DFT results

formula; symmetry; system; functional; remark; result; lab value
Mn2Au4Zn3; C2/m; -; HSE06; -; "DOS within ~0.2 eV of E_F 0.264 states/eV per atom; spin polarization ratio near the Fermi energy -12.96 %; largest single-site spin moment (m_max) 4.511 μB"; -
CsRbAg6Te4; C2/m; -0.8% uniaxial strain along [001]; mBEEF; -; theoretical VBM–CBM gap 2.4 eV; -
ZrFeBC; P4/nmm; -; LDA+SOC; not the ground state; theoretical VBM–CBM gap 0.0 eV; -
C6H2B2Cl2O4; P-1; at 2 gigapascals; PBEsol+D3(BJ); -; theoretical minimum direct band gap 3.422 eV; -
MgPt4PdSb; P4/mmm; -1.5% biaxial strain in the (001) plane; SCAN; -; DOS within ~0.2 eV of E_F 0.357 states/eV per atom; -
YCl3; P6_3/m; -; PBEsol; -; V/N 23 Å³/atom; YCl3 (C2/m): volume = 31.05 Å³/atom (diffraction)
TaWIr6; P-6m2; (0001) biaxial strain, ε = -2%; BEEF-vdW; -; V/N 15 Å³/atom; -
Sc3Ga2Al3As8; Cmm2; -; r2SCAN; -; enthalpy of formation -0.7 eV/atom; -
B2 RuAl; Pm-3m; -; PBEsol; -; V/N 13 Å³/atom; volume = 13.39 Å³/atom (diffraction)
ordered La3MnIn0.5Ga0.5S7; P3; spin-paired calculation; HSE06; -; V/N 23 Å³/atom; -
Mg2PbCl6; P-31m; (0001) biaxial strain, ε = -1.5%; TM; -; theoretical VBM–CBM gap 4.3 eV; -
wolframite InTaO4; P2/c; (001) biaxial strain, ε = -0.5%; HSE06; -; "d_max from O to its first coordination shell 2.126 Å; out-of-plane strain ε_⊥ for the (001) orientation 0.445 %"; -
Fe4PtPd2Ni3; P4mm; -; r2SCAN; -; V/N 13 Å³/atom; -
CuInCr4Se8; F-43m; spins parallel; HSE12s; -; largest single-site spin moment (m_max) 3.202 μB; -
IrPd2NiSi4; Pm; -; r2SCAN; -; DOS within ~0.4 eV of E_F 0.231 states/eV per atom; -
Ag6Si; R-3m; -; PBEsol; -; V/N 16 Å³/atom; -
ordered Sc0.8Ga0.2N; I4/m; -; r2SCAN; -; hole effective mass (harmonic mean over directions) 0.404 m_e; -
Cu2MoSe4; I-42m; -; r2SCAN+rVV10; -; enthalpy of formation -0.4 eV/atom; -
Zr5Cr; Cmmm; -; r2SCAN; -; "DOS within ~0.2 eV of E_F 1.178 states/eV per atom; spin polarization ratio near the Fermi energy -12.96 %; largest single-site spin moment (m_max) 3.369 μB"; -
Fe; R-3m; -; OFR2; -; V/N 10 Å³/atom; Fe (Im-3m): volume = 11.64 Å³/atom (10 K, diffraction)
CuS2C2O6F6; P-1; -; r2SCAN; -; largest single-site spin moment (m_max) 0.743 μB; -
NbV2O6; P4_2/mnm; in the unit cell of NbMo2O6; r2SCAN; -; magnetic moment per atom 0.3 μB/atom; -
Hf2ZrTi3Sn3; Amm2; -; HISS; -; theoretical VBM–CBM gap 0.0 eV; -
CdSn4S5; I4/mmm; -; r2SCAN; -; enthalpy of formation -0.5 eV/atom; -
Mn2InGe; P4/mmm; -; PBEsol; -; magnetic moment per atom 0.9 μB/atom; -
MgPb3SnS5; R3m; -; MACE-MPA-0 (machine-learned potential); -; enthalpy of formation -0.7 eV/atom; -
Y4Sc3GaO12; P-1; -; r2SCAN; doubtful; m_e* 1.86 m_e; -
GdHgGa; P6_3/mmc; -; PET-OMat-S (machine-learned potential); -; V/N 23 Å³/atom; -
BaPt3Si; P4/nmm; -; r2SCAN; -; "DOS within ~0.2 eV of E_F 0.216 states/eV per atom; Hill-averaged shear modulus G_H 49.59 GPa; Hill-averaged Young's modulus 131.5 GPa; elastic tensor component C11 185.6 GPa; elastic tensor component C12 72.38 GPa; elastic tensor component C13 109.7 GPa"; -
Ca2Ag7AuP4; Pm; +1.2% biaxial strain in the (001) plane; HSE06; -; theoretical VBM–CBM gap 0.0 eV; -
TaPd; P4/nmm; (001) biaxial strain, ε = -1.5%; EAM (force field); doubtful: it relaxed to a cell whose proportions differ from the given one's by over 8%; "ΔE vs. the undeformed cell 1.992 meV per atom; average in-plane stress (σ_xx + σ_yy)/2 (tensile > 0) -1.203 GPa"; -
Ti2RuNi2Ga5; P4/mmm; -; PBEsol; -; softest optical mode frequency at q = 0 (negative if unstable) 70.00 cm⁻¹; -